Simulation summary

We ran PBEsol on an ultrathin sheet of MoReS2Se2 (+4.5% uniaxial strain in its plane, at right angles to a shortest lattice vector, other dimensions held) (remark: doubtful) and found that its work function is 4.84 eV.
We ran PBE on PdNi2 (Immm) (no spin) (remark: doubtful) and found that its density of states within about 0.4 eV of the Fermi level is 2.068 states/eV per atom.
We ran Tersoff (force field) on 24R-SiC (R3m) (+3.6% biaxial strain in the (0001) plane, other dimensions held) and found that its energy relative to the unstrained cell is 45.78 meV/atom and its mean in-plane stress, positive in tension is 19.22 GPa.
We ran LDA on cubic CoZrF6 (No. 225) (+2% biaxial strain in the (110) plane) and found that its density of states within about 0.2 eV of the Fermi level is 0.935 states/eV per atom, its spin polarisation near the Fermi level is -100 % and its largest spin moment on one atom is 2.685 μB.
When WAl2B2 (Imm2) is calculated with PBEsol, the density is 6.928 g/cm³, the mean distance to the nearest neighbour is 2.033 Å, the lattice constant a is 3.184 Å, the lattice constant b is 7.119 Å, the lattice constant c is 5.487 Å and the mean distance from the W site to its 4 nearest neighbours is 2.292 Å.
When Ta3Al3C5 (P63/mmc) (-0.5% uniaxial strain along [1-100]) is calculated with MACE-MPA-0 (machine-learned potential), the volume is 11.2 Å³/atom.
When SrMn2As2 (No. 164) (-1.6% biaxial strain in the (0001) plane) is calculated with BLYP (remark: doubtful), the density of states within about 0.2 eV of the Fermi level is 0.228 states/eV per atom.
When Mg2CdFeO4 (P4/mmm) (at 5 GPa) is calculated with PBE, the net moment is 0.37 μB/atom.
We ran PBE on ordered Nb0.25Ta0.75O2 (No. 12) (on the lattice of NbV3O8) (remark: doubtful: the average over energy may be far from the value at the Fermi level itself, and can even change the other way) and found that its density of states within about 0.4 eV of the Fermi level is 0.420 states/eV per atom.
When hcp Pd (P63/mmc) is calculated with PBEsol, the mean Fermi velocity is 2.382 10⁵ m/s.
We ran rev-vdW-DF2 on Ag3Zn3Ga2 (No. 38) (remark: doubtful: it includes the strain energy of another functional's geometry) and found that its energy of formation is 0.01 eV/atom.
When PbMg5S3Se3 (No. 8) (at 2 GPa) is calculated with MS2, the mean electron mass is 0.91 m_e.
When ordered GaTe0.25Se0.25S0.5 (No. 156) is calculated with HSEsol, the computed band gap is 0.99 eV.
When an ultrathin sheet of NiSe (+4% biaxial strain in its plane) is calculated with PBE, the density of states within about 0.2 eV of the Fermi level is 1.157 states/eV per atom, the energy relative to the unstrained cell is 12.97 meV/atom and the mean in-plane stress, positive in tension is 1.448 N/m.
When α-Al2O3 is calculated with PET-MAD-S 1.6 (machine-learned potential), the shear modulus (Hill average) is 157.2 GPa, the Young's modulus (Hill average) is 386.7 GPa, the elastic constant C11 is 474.0 GPa, the elastic constant C12 is 150.4 GPa, the elastic constant C13 is 106.2 GPa and the elastic constant C33 is 475.2 GPa. As measured, it has a shear modulus of 152 GPa (α (corundum), ceramic, 99.5% alumina, 3.87 g/cm3), a Young's modulus of 400 GPa (corundum, ceramic, sintered), a C11 of 497 GPa (corundum, 298 K), a C12 of 164 GPa (trigonal (-3m), single crystal), a C13 of 115 GPa (sapphire (corundum), 298 K) and a C33 of 501 GPa (corundum, 298 K).
We ran LDA (VWN) on TaCu (P-6m2) and found that its computed band gap is 0.00 eV.
When PbSrTi2O6 (No. 225) is calculated with LDA, the lattice constant a is 7.752 Å, the density is 6.937 g/cm³ and the mean distance to the nearest neighbour is 2.099 Å.
When ordered In0.5Al0.5As0.5Sb0.5 (No. 25) is calculated with r2SCAN, the density of states within about 0.2 eV of the Fermi level is 0.369 states/eV per atom.
We ran LDA on AgCuCl2 (No. 156) (+3.6% biaxial strain in the (0001) plane, other dimensions held) and found that its computed band gap is 0.28 eV.
We ran PBE on Cd5ZnSSe5 (No. 6) (+3.6% uniaxial strain along [010]) and found that its longest distance from Zn to its first shell of neighbours is 2.530 Å and its mean transverse strain is -1.202 %.
We ran WC on PdNi (No. 166) (-2% biaxial strain in the (0001) plane) and found that its volume is 12.5 Å³/atom.
We ran PBE on CdScInO4 (R3m) (-1.5% uniaxial strain along [0001]) and found that its lattice constant a is 3.503 Å, its lattice constant c is 27.77 Å, its density is 5.675 g/cm³, its mean distance to the nearest neighbour is 2.124 Å, its shortest distance from Cd to its first shell of neighbours is 2.182 Å and its longest distance from Cd to its first shell of neighbours is 2.195 Å.
When ZrNbSiGe (No. 25) is calculated with PBE, the energy of formation is -0.40 eV/atom.
When Fe2VF9 (No. 164) is calculated with r2SCAN, the largest spin moment on one atom is 4.220 μB.
When ScGe2TaO6 (No. 225) (at 1.5 GPa) is calculated with TPSS (remark: doubtful), the hole mass (harmonic mean over directions) is 1.560 m_e.
When ordered CuIn0.5Ga0.5O2 (No. 164) (+2.25% shear strain between [1-100] and [0001]) is calculated with SevenNet-l3i5 (machine-learned potential), the energy relative to the unstrained cell is 0.538 meV/atom and the shear stress is 0.599 GPa.
When SnSi11 (No. 8) (at 8 GPa) is calculated with PBE, the volume is 21.2 Å³/atom.
We ran r2SCAN+rVV10 on 1T-TaS2 and found that its volume is 19.5 Å³/atom. When TaS2 (Fmm2) is measured, the volume is 35.06 Å³/atom (diffraction).
When MgPb (No. 51) is calculated with PBE, the volume is 27.0 Å³/atom.
We ran PBEsol on Zn3CdTe4 (P63mc) and found that its mean electron mass is 0.08 m_e.
We ran MACE-MPA-0 (machine-learned potential) on ordered In0.25Ga0.25Al0.5P (No. 160) and found that its volume is 22.2 Å³/atom.
We ran PBE on an ultrathin sheet of ordered Hf0.5Ti0.5SeTe and found that its mean distance to the nearest neighbour is 2.670 Å, its height between the outermost atoms is 3.362 Å, its lattice constant a is 3.754 Å, its lattice constant b is 6.524 Å and its mean distance from the Ti site to its 6 nearest neighbours is 2.700 Å.